{"formula": "4H-SiC", "sg": "P63mc", "case": "+1.5% biaxial strain in the (0001) plane", "xc": "Vashishta (force field)", "strain energy [meV atom⁻¹]": 6.363, "mean in-plane normal stress in the tension-positive convention [GPa]": 6.370}
{"formula": "2H-SnS2", "sg": "P-3m1", "case": "+1% biaxial strain in the (0001) plane", "xc": "MACE-MPA-0+D3(BJ) (machine-learned potential)", "atomic volume [Å^3/atom]": 22}
{"formula": "Cu5NiSn2", "sg": "Amm2", "xc": "SCAN", "D(EF) [states/eV per atom]": 0.370}
{"formula": "BaCuSF", "sg": "P4/nmm", "xc": "DFT (LDA)", "density [g/cm^3]": 5.936, "mean nearest-neighbor separation [Å]": 2.462, "a [Å]": 3.987, "unit-cell parameter c [Å]": 8.867, "average distance from the S site to its 4 nearest neighbors [Å]": 2.369, "experiment": "a = 4.123, c = 9.033 Å"}